First-principles data

Task: estimate the r2SCAN result for FeCo4Sn5 [P4/mmm] (remark: doubtful: it includes the strain energy of another functional's geometry).
Answer: ΔE_f 0.3 eV/atom

Q: What does PBEsol give for Fe6CoNi5 [#10] (under an applied pressure of 9 GPa)?
A: The mean atomic volume is 10 Å3/atom.

Q: What does MACE-MPA-0 (machine-learned potential) give for Sb2B3N5 [I-4m2]?
A: The frequency of the lowest Γ-point optical mode (negative values denote imaginary frequencies) is -70.44 cm⁻¹.

Task: estimate the r2SCAN result for wurtzite InP [P63mc] (+2.25% shear strain between [0001] and [1-100]).
Answer: computed band gap 1.1 eV
Measurements on InP (P63mc) find a band gap of 1.42 eV (nanostructure, 300 K, photoluminescence).

Task: estimate the PBEsol result for Hf4CN [#109] (remark: without LO-TO splitting).
Answer: ω_max(Γ) 642 cm⁻¹

Q: What does vdW-DF2 give for TiVO3 [#161]?
A: The mean atomic volume is 11 Å3/atom.

Task: estimate the EAM (force field) result for Co3Ni2 [#164].
Answer: frequency of the lowest Γ-point optical mode (negative values denote imaginary frequencies) 41.73 cm⁻¹

Q: What does r2SCAN give for NiTa2F12 [#2]?
A: The net magnetization is 0.1 Bohr magnetons per atom.

Q: What does PET-OMat-S (machine-learned potential) give for Ba2Bi2O5 [#46] (-4.5% equibiaxial strain in (001))?
A: The mean atomic volume is 19 Å3/atom.

Task: estimate the LDA result for InSiTe3 [#12].
Answer: mean atomic volume 30 Å3/atom

Q: What does optB88-vdW give for 1T-HfSe2 [#164]?
A: The computed band gap is 0.5 eV.
Experimentally, HfSe2 (P-3m1) has a band gap of 1.13 eV (CdI2 type, indirect, optical absorption).

Q: What does GFN1-xTB (tight binding) give for Cu7Pb [Fm-3m]?
A: The frequency of the lowest Γ-point optical mode (negative values denote imaginary frequencies) is 31.08 cm⁻¹.

Q: What does r²SCAN+rVV10 give for ZrPt3Se6Te2 [#156]?
A: The mean atomic volume is 23 Å3/atom.

Task: estimate the PET-OMAD-S (machine-learned potential) result for Na2Li2MgZnTe4 [Cm].
Answer: mean atomic volume 27 Å3/atom

Q: What does HSE06+D3(BJ) give for ZrTiVS6 [#8] (fixed ZrTiVSe6 cell)?
A: The highest spin magnetic moment among all atomic sites is 1.049 μ_B.

Task: estimate the rMS-RPBEl result for InB7P6As2 [#156].
Answer: density of states within about 0.4 eV of the Fermi energy 0.107 states/eV per atom

Task: estimate the DD-r²SCANH result for C5H8Te3 [C2/c].
Answer: computed smallest direct gap 2.209 eV

Task: estimate the PET-OMat-S (machine-learned potential) result for Cr3NbTi2N6 [#156].
Answer: second-order elastic constant C44 151.3 GPa, Poisson's ratio from the Hill-averaged bulk and shear moduli 0.267, longitudinal wave velocity of the polycrystalline aggregate 8.007 km/s, transverse elastic wave velocity in the polycrystal 4.518 km/s and Θ_D (elastic) 708.5 K

Task: estimate the AM05 result for CsMg2Cd2As3 [Pmmm].
Answer: computed band gap 0.6 eV

Q: What does PBE0@PBE give for WMoSSe3 [#6] ([010] axis strained uniaxially by -1.6%)?
A: The computed smallest direct gap is 2.369 eV.

Task: estimate the r2SCAN result for Mo5Re [#12].
Answer: crystallographic density D_x 11.86 g/cm^3, average nearest-neighbor distance 2.714 Å, unit-cell edge length a 9.947 Å, unit-cell edge length b 3.143 Å, unit-cell edge length c 6.288 Å and β (conventional cell) 108.4 °

Task: estimate the HSE06 result for hexagonal Be3N2 (-1.5% equibiaxial strain in (0001)).
Answer: out-of-plane strain ε_⊥ for the (0001) orientation 0.509 %

Task: estimate the r2SCAN result for Ge7Si4C3 [#160] (+2.4% equibiaxial strain in (0001)).
Answer: density of states within about 0.4 eV of the Fermi energy 0.063 states/eV per atom, ΔE vs. the undeformed cell 13.08 meV atom⁻¹ and average in-plane normal stress (+ tensile, − compressive) 4.974 GPa

Task: estimate the OFR2 result for Pt7Pd [#225] (under an applied pressure of 6 GPa).
Answer: mean atomic volume 15 Å3/atom

Task: estimate the N12 result for Tl2MnF4 [I4/mmm].
Answer: mean atomic volume 17 Å3/atom

Q: What does BEEF-vdW give for Sr2SiO4 [#139]?
A: The mean atomic volume is 12 Å3/atom.

Q: What does PBEsol give for CrPt5 [#6]?
A: The density of states within about 0.4 eV of the Fermi energy is 1.263 states/eV per atom and the highest spin magnetic moment among all atomic sites is 2.455 μ_B.

Q: What does LDA give for YAl3O6 [#148]?
A: The computed band gap is 5.0 eV.

Task: estimate the PET-OMAD-S (machine-learned potential) result for Ga7P2Bi4Sb [#160].
Answer: shear modulus (VRH average) 21.41 GPa, Hill Young's modulus E_H 55.94 GPa, second-order elastic constant C11 78.07 GPa, second-order elastic constant C12 33.69 GPa, second-order elastic constant C13 29.24 GPa and second-order elastic constant C33 93.53 GPa

Q: What does HSE06 give for Lu2S3 [#62] ([001] axis strained uniaxially by -2%)?
A: The computed smallest direct gap is 1.485 eV.

Task: estimate the HSE06 result for K2SrTa2O7 [I4/mmm] (-1% uniaxial strain along [110]).
Answer: mean atomic volume 14 Å3/atom
When unstrained K2SrTa2O7 (I4/mmm) is measured, the volume is 14.42 Å³/atom (diffraction).

Task: estimate the r2SCAN result for Mn3IrRhSe8 [#8] (under an applied pressure of 4 GPa) (remark: not the ground state; doubtful: this method may have relaxed the cell to another structure than the given one).
Answer: mean atomic volume 20 Å3/atom